r²SCAN gives NbCoSi (F$\bar{4}$3m) a stiffness matrix element C44 of 116.9 GPa, a VRH Poisson's ratio of 0.262, a polycrystalline P-wave velocity of 7.317 km/s, a transverse wave speed c$_{T}$ in a polycrystalline solid of 4.155 km/s and a θ$_{D}$ from the mean sound velocity of 562.7 K. AM05 gives Ga$_{2}$Al (P4/mmm) (remark: doubtful) an average DOS within approximately ±0.2 eV of the Fermi level of 0.411 states/eV per atom. PBEsol+DMFT predicts that HfVGe (P4/nmm) has a largest screened d-shell local moment in the paramagnetic phase of 0.170 μB, a maximum instantaneous local moment of a d shell of 1.851 μB and a quasiparticle mass renormalisation of 1.213. LDA gives wakefieldite (YVO$_{4}$) a V/N of 13 Å³ per atom. Experimentally, YVO4 (I41/amd) has a volume of 13.28 Å³/atom (diffraction). PET-MAD-S 1.6 (machine-learned potential) gives TaNb$_{3}$W$_{2}$C$_{3}$ (P3m1) a formation energy from the elements of -0.5 eV per atom. MACE-MPA-0 (machine-learned potential) gives LaNiCuGa (R3m) a formation energy from the elements of -0.4 eV per atom. LDA gives Y$_{2}$Ga$_{2}$AlBAs$_{6}$ (C2) an average electron effective mass of 0.25 m_0. r²SCAN predicts that ordered Al$_{1.5}$Ga$_{0.5}$SbBi (Fmm2) (-2% strain applied along the [010] axis) (remark: without LO-TO splitting) has a highest optical phonon frequency at Γ of 325 1/cm. r²SCAN predicts that NbGaF6 (P312) (remark: doubtful: it relaxed to a cell whose proportions differ from the given one's by over 8%) has a θ$_{D}$ from the mean sound velocity of 130.0 K. r²SCAN gives Cu$_{2}$GeS$_{3}$ (Imm2) (keeping the Cu$_{2}$GeSe$_{3}$ lattice) an average DOS within approximately ±0.2 eV of the Fermi level of 0.158 states/eV per atom. HSE06 predicts that NbZr$_{2}$CN$_{2}$ (I4mm) has a theoretical E$_{g}$ of 0.0 eV. HSE06 gives La2NiP2 (I4/mmm) a V/N of 25 Å³ per atom.